{"compound": "WMoSe₂Te₂", "space_group": "P3m1", "system": "Ta substitutional on W, 1-in-4 doping, with +2.25% equibiaxial strain parallel to (0001)", "method": "rev-vdW-DF2", "unit cell dimension a [Å]": 3.463, "c-axis lattice parameter [Å]": 13.33, "average nearest-neighbor distance at the 6-coordinate dopant site [Å]": 2.676, "ΔV_atom/V_atom [%]": -0.855}
{"compound": "(010) CdZn₂SSe₂ surface", "space_group": "Cm", "system": "d_slab = 8.1 Å", "method": "HSE06@PBE", "EA [eV]": 3.82}
{"compound": "In₂Al₃GaSe₄S₂", "system": "ultrathin sheet", "method": "r2SCAN", "mean NN distance [Å]": 2.418, "vertical height h between the lowest and highest atoms [Å]": 5.239, "unit cell dimension a [Å]": 3.788, "unit-cell edge length b [Å]": 19.71, "mean separation ⟨d⟩ between gallium and its 4 closest neighbors [Å]": 2.464, "mean separation ⟨d⟩ between aluminum and its 4 closest neighbors [Å]": 2.448}
{"compound": "Ga₂BiSe₄", "space_group": "P4/nnc", "method": "optB86b-vdW", "theoretical widest gap in the density of states around EF [eV]": 1.941, "theoretical energy separation between the highest filled and lowest empty states [eV]": 1.941}
{"compound": "CoNiSi₂", "space_group": "P4/mmm", "method": "PBEsol", "formation enthalpy [eV atom⁻¹]": -0.44}
{"compound": "PtSSe", "space_group": "P3̄m1", "method": "PBE+D3(BJ)", "unit cell dimension a [Å]": 3.673, "c-axis lattice parameter [Å]": 9.512, "mass density [g/cm^3]": 9.148, "mean NN distance [Å]": 2.449, "average interlayer spacing [Å]": 4.756}
{"compound": "Bi₂Sb₂S₃Te₃", "system": "Hf substitutional on Sb (site 1 of 2) in a sheet, sublattice concentration 1/4", "method": "PBE", "remark": "doubtful", "net spin magnetic moment per cell [μ_B]": 0.311, "largest local spin magnetic moment μ_spin [μ_B]": 0.023}
{"compound": "MgSiO₃ (magnesium metasilicate)", "space_group": "C2/m", "system": "(001)-oriented surface, d_slab = 22.2 Å", "method": "LDA", "theoretical smallest direct gap [eV]": 2.429, "expt.": "bulk MgSiO3 (enstatite, Pbca): band gap 8.8 eV (300 K, normal-incidence specular reflectance)"}
{"compound": "double perovskite Ba₂CaIrO₆", "system": "La substitutional on Ba, sublattice concentration 1/6", "method": "vdW-DF2", "remark": "doubtful", "density of electronic states g(E) within roughly 0.4 eV on either side of the Fermi level [states/eV per atom]": 0.666}
{"compound": "WMoSe₄", "space_group": "C2/m", "method": "PBE+D3(BJ)", "theoretical band gap [eV]": 0.80, "expt.": "Mo0.5W0.5Se2 (monolayer, P63/mmc): optical gap 1.65 eV (monolayer, 12 K, photoluminescence)"}
{"compound": "CeIr3", "space_group": "R-3m", "method": "PET-OMat-S (machine-learned potential)", "formation enthalpy [eV atom⁻¹]": -0.61}
{"compound": "scheelite-type lutetium orthovanadate", "method": "PBE", "volume per atom [Å^3/atom]": 11.7, "expt.": "LuVO4 (I41/amd): volume 12.80 Å³/atom (298 K, diffraction)"}
{"compound": "(010) ZrTiN₂ surface", "space_group": "C2/m", "system": "d_slab = 14.0 Å", "method": "LDA", "work function Φ [eV]": 3.19}
{"compound": "(001) NbPS surface", "space_group": "Immm", "system": "d_slab = 12.0 Å", "method": "PBE", "density of electronic states g(E) within roughly 0.2 eV on either side of the Fermi level [states/eV per atom]": 0.313}
{"compound": "TiSiC₂", "space_group": "P6₃mc", "method": "MACE-MPA-0 (machine-learned potential)", "elastic modulus C44 [GPa]": 52.73, "Voigt-Reuss-Hill Poisson ratio ν_VRH": 0.340, "longitudinal sound velocity vl (polycrystalline) [km s⁻¹]": 8.411, "vt (polycrystal) [km s⁻¹]": 4.145, "Debye characteristic temperature from elastic data [K]": 607.7}
{"compound": "(112̄0) BeSiP₂ surface", "space_group": "R3m", "system": "d_slab = 5.4 Å", "method": "PBEsol", "surface formation energy [J m⁻²]": 1.11}
{"compound": "(112̄0) Al₄P₃As surface", "space_group": "R3m", "system": "d_slab = 9.8 Å", "method": "HSE06+D3(BJ)", "theoretical smallest direct gap [eV]": 1.870}
{"compound": "MgCuAl₂", "space_group": "Cmcm", "system": "neutral vacant Mg site, 32-site supercell, all Δμ = 0 relative to the elemental phases", "method": "PBEsol", "energy of formation [eV]": 1.53}
{"compound": "zinc-blende magnesium telluride", "method": "PBE", "unit cell dimension a [Å]": 6.508, "mass density [g/cm^3]": 3.660, "mean NN distance [Å]": 2.818, "mean separation ⟨d⟩ between magnesium and its 4 closest neighbors [Å]": 2.818, "expt.": "a = 6.42 Å (zincblende); MgTe (phase not stated): density 3.86 g/cm³"}
{"compound": "Ti₅C₂N₃", "space_group": "C2/m", "method": "PET-MAD-S 1.6 (machine-learned potential)", "remark": "without LO-TO splitting", "ω_max(Γ) [cm-1]": 640}
{"compound": "ScCu₂N₂Cl", "space_group": "P6̄m2", "method": "PBEsol", "volume per atom [Å^3/atom]": 12.6}
{"compound": "MoSSe", "space_group": "P3̄m1", "system": "ultrathin sheet, thickness of 4 layers", "method": "r²SCAN+rVV10", "EA [eV]": 4.74}
{"compound": "GaAl₃PSb₃", "space_group": "Pm", "method": "PBEsol", "average electron effective mass [m_0]": 0.22}
{"compound": "(112̄0) B4 magnesium oxide surface", "system": "d_slab = 5.0 Å", "method": "vdW-DF-C09", "EA [eV]": 2.32, "expt.": "MgO (Fm-3m): electron affinity 0.85 eV"}